First-principles data

We ran DFT (r2SCAN) on the magnesium nickel vanadium oxide MgNi<sub>3</sub>V<sub>4</sub>O<sub>12</sub> (C2/m, monoclinic) and found that its total magnetic moment per atom is 0.1 Bohr magnetons per atom.
We ran DFT (r2SCAN) on NiAs-type MoN (uniaxial [0001] strain of +1.2%) and found that its mean density of states in a window of roughly ±0.2 eV centred on E<sub>F</sub> is 0.466 states/eV per atom and its average v<sub>F</sub> is 7.056 10⁵ m/s.
We ran AM05 on VSi (Cmmm) and found that its lowest ω<sub>opt</sub>(Γ) (< 0 if imaginary) is -60.14 1/cm.
We ran DFT-PBE on an isolated sheet of Re2SSe3 (keeping the W2SSe3 lattice) (remark: doubtful) and found that its electron work function is 4.4 eV.
When ordered Sc<sub>2</sub>Se<sub>1.5</sub>Te<sub>1.5</sub> (C2, monoclinic) is calculated with DFT-PBEsol, the atomic volume is 25 Å³ per atom.
We ran DFT (r2SCAN) on the cesium lithium chromium oxide CsLiCrO<sub>4</sub> (F-43m, cubic) and found that its atomic volume is 19 Å³ per atom.
When HgZnBiI (P3m1) is calculated with LAK (remark: doubtful: it includes the strain energy of another functional's geometry), the formation energy from the elements is -0.2 eV per atom.
We ran PBE+D3(BJ) on TaW2MoSe8 (P-6m2) and found that its density ρ is 8.745 g/cm³, its mean NN distance is 2.549 angstrom, its cell parameter a is 3.317 angstrom, its c is 25.43 angstrom and its avg. NN distance at the Ta site (6 neighbors) is 2.574 angstrom.
As measured, MgO (Fm-3m) has a formation enthalpy of -601.6 kJ/mol. We ran SevenNet-l3i5 (machine-learned potential) on the magnesium oxide MgO (P4/nmm, tetragonal) (remark: doubtful: it includes the strain energy of another functional's geometry) and found that its formation energy from the elements is -2.3 eV per atom.
Measurements on unstrained ScAlO3 (Pnma) find a volume of 9.30 Å³/atom (diffraction). We ran rigid-ion Morse (force field) on ScAlO3 (R32) (-1% uniaxial strain along [0001]) and found that its atomic volume is 10 Å³ per atom.
We ran DFT (LDA) on W2SSe3 (P3m1) (remark: doubtful: it includes the strain energy of another functional's geometry) and found that its ΔE relative to the Pmn21 configuration is 3.688 meV/atom.
When ordered Hf<sub>0.5</sub>Zr<sub>0.5</sub>GeO<sub>4</sub> (C2/m, monoclinic) is calculated with HSE06@PBE, the calculated bandgap is 3.1 eV.